We ran PBE on tetragonal hafnium titanate (P-4m2, #115) (at 20 GPa) and found that its V/N is 10 Å3/atom. When cubic SnSi<sub>3</sub>Ge<sub>4</sub> (P-43m, #215) is calculated with GFN1-xTB (tight binding), the softest optical mode frequency at q = 0 (negative if unstable) is 52.36 cm⁻¹. When hexagonal GaBS<sub>2</sub> (P-6m2, #187) is calculated with LDA (remark: without LO-TO splitting), the highest Γ-point phonon frequency is 975 cm⁻¹. When rhombohedral gold copper oxide AuCu<sub>3</sub>O<sub>2</sub> (R-3m, #166) is calculated with PBEsol, the hole eff. mass (directional harmonic avg.) is 0.945 mₑ, the arithmetic mean of the Voigt and Reuss shear moduli is 5.21 GPa, the Hill-averaged Young's modulus is 15.41 GPa, the elastic modulus C<sub>11</sub> is 136.6 GPa, the elastic modulus C<sub>12</sub> is 115.4 GPa and the elastic modulus C<sub>13</sub> is 128.7 GPa. We ran PBEsol on rhombohedral LiSbS<sub>2</sub> (R3m, #160) and found that its CBM effective mass is 0.78 mₑ. We ran HSE06 on monoclinic ZrHfGe<sub>2</sub>O<sub>8</sub> (Pm, #6) and found that its calculated energy gap is 5.6 eV. When orthorhombic barium lead zirconium oxide BaPbZr<sub>2</sub>O<sub>6</sub> (Pmm2, #25) is calculated with PBEsol, the calculated lowest direct band-gap energy E<sub>dir</sub> is 3.518 eV. When tetragonal intermetallic CuAl<sub>3</sub> (P4/mmm, #123) is calculated with r2SCAN, the density is 4.115 g cm⁻³, the mean NN distance is 2.632 Å, the unit-cell edge length a is 2.765 Å, the c-axis lattice parameter is 7.629 Å and the min. NN distance for Cu is 2.588 Å. We ran LDA on Co4NiSi10 (R-3m) and found that its V/N is 12 Å3/atom. When hcp elemental tantalum (P6<sub>3</sub>/mmc, #194) is calculated with PBEsol, the DOS near E<sub>F</sub> (about ±0.2 eV) is 1.230 states/eV per atom and the energy relative to bcc is 303.3 meV/atom. In the lab, SbO2 (Pna21) shows a volume of 12.90 Å³/atom (diffraction). When cubic antimony dioxide (Fm-3m, #225) is calculated with PBEsol, the V/N is 12 Å3/atom. In experiments on GeS (Pnma), the smallest direct gap is 1.6 eV (single crystal, room-temperature absorption). When alpha-germanium(II) sulfide is calculated with LDA, the calculated lowest direct band-gap energy E<sub>dir</sub> is 1.007 eV. We ran vdW-DF-cx on tetragonal ReK<sub>2</sub>F<sub>4</sub>Cl<sub>2</sub> (P4/mmm, #123) (at 1.5 GPa) and found that its spin polarisation in the vicinity of the Fermi level is -10.60 % and its largest local magnetic moment (spin contribution) is 2.407 Bohr magnetons. When tetragonal PbCsCl<sub>2</sub>Br (P4/mmm, #123) (under biaxial strain of -1.2% in the (100) plane) is calculated with PET-OMAD-S+D3(BJ) (machine-learned potential), the V/N is 35 Å3/atom. When Na2HgO2 (I4/mmm) is calculated with PBE, the softest optical mode frequency at q = 0 (negative if unstable) is 106.0 cm⁻¹. We ran PBEsol on monoclinic magnesium zinc oxide MgZnO<sub>2</sub> (Cm, #8) (at 6 GPa) and found that its hole eff. mass (directional harmonic avg.) is 0.843 mₑ. When ZrGeSi2O8 (I-4) (-0.75% biaxial strain in the (001) plane) is calculated with PBEsol, the unit-cell edge length a is 4.547 Å, the c-axis lattice parameter is 10.86 Å, the density is 5.149 g cm⁻³, the mean NN distance is 1.716 Å, the min. Ge–1NN distance is 1.903 Å and the longest Ge–neighbour distance in the first coordination sphere is 1.903 Å. When La3AgSiS7 (P63) (-0.5% biaxial strain in the (0001) plane) is calculated with PBE, the out-of-plane strain ε<sub>⊥</sub> for the (0001) orientation is 0.418 %. We ran PBE on monoclinic TiGeSi (P2, #3) (at 8 GPa) and found that its V/N is 14 Å3/atom. When hexagonal Mg<sub>4</sub>PI<sub>5</sub> (P-62m, #189) is calculated with PBE, the hole eff. mass (directional harmonic avg.) is 0.956 mₑ, the arithmetic mean of the Voigt and Reuss shear moduli is 7.76 GPa, the Hill-averaged Young's modulus is 20.79 GPa, the elastic modulus C<sub>11</sub> is 28.86 GPa and the elastic modulus C<sub>12</sub> is 22.89 GPa. When rhombohedral Li<sub>2</sub>AsBiO<sub>6</sub> (R3, #146) is calculated with PET-OMAD-S+D3(BJ) (machine-learned potential), the V/N is 11 Å3/atom. When orthorhombic magnesium silver phosphide MgAgP (Pnma, #62) (under biaxial strain of +1.5% in the (001) plane) is calculated with PBE, the V/N is 18 Å3/atom. Experimentally, Li2HfO3 (Cc) has a density of 6.54 g/cm³ (directly measured, not X-ray density). When monoclinic lithium metahafnate (C2/m, #12) is calculated with LDA, the unit-cell edge length a is 9.341 Å, the b is 4.123 Å, the c-axis lattice parameter is 3.150 Å, the density is 6.580 g cm⁻³, the mean NN distance is 1.944 Å and the β angle of the conventional unit cell is 90.39 °. When unstrained MgLaTl (P-62m) is measured, the volume is 28.07 Å³/atom (diffraction). When hexagonal intermetallic MgLaTl (P-62m, #189) (uniaxial strain ∥ [11-20]: +0.8%) is calculated with PBEsol, the V/N is 28 Å3/atom. We ran PET-OMat-S (machine-learned potential) on Sc5NiN6 (P-3m1) and found that its softest optical mode frequency at q = 0 (negative if unstable) is 34.14 cm⁻¹. When orthorhombic sodium monoxide (Pnma, #62) (uniaxial strain ∥ [100]: +3%) is calculated with HSEsol, the calculated energy gap is 3.1 eV. We ran HSE06@PBE on a sheet of NaNbCl6 (+3% biaxial strain in its plane) and found that its electron affinity is 4.7 eV. We ran PBEsol on anti-PbCl2-type dirubidium sulfide and found that its softest optical mode frequency at q = 0 (negative if unstable) is 30.71 cm⁻¹, its mean electronic dielectric constant ε<sub>∞</sub> is 3.672 and its mean long-wavelength refractive index is 1.916. When tetragonal Tl<sub>2</sub>BrI (P4/mmm, #123) is calculated with PBEsol (remark: without LO-TO splitting), the highest Γ-point phonon frequency is 67 cm⁻¹. When trigonal gadolinium scandium fluoride GdScF<sub>6</sub> (P-3m1, #164) is calculated with PBE, the largest local magnetic moment (spin contribution) is 6.785 Bohr magnetons. Measurements on CdS (P63mc) find a Young's modulus of 45 GPa. Measurements on CdS (hexagonal, P63mc) find a shear modulus of 15 GPa (polycrystal, 293 K). When zinc-blende cadmium monosulfide (F-43m, #216) is calculated with PBEsol, the arithmetic mean of the Voigt and Reuss shear moduli is 17.81 GPa, the Hill-averaged Young's modulus is 48.79 GPa, the elastic modulus C<sub>11</sub> is 75.59 GPa, the elastic modulus C<sub>12</sub> is 56.00 GPa and the elastic modulus C<sub>44</sub> is 26.56 GPa. We ran PBEsol on orthorhombic ZrHfPbBaO<sub>6</sub> (Pmmm, #47) and found that its enthalpy of formation is -3.0 eV atom⁻¹.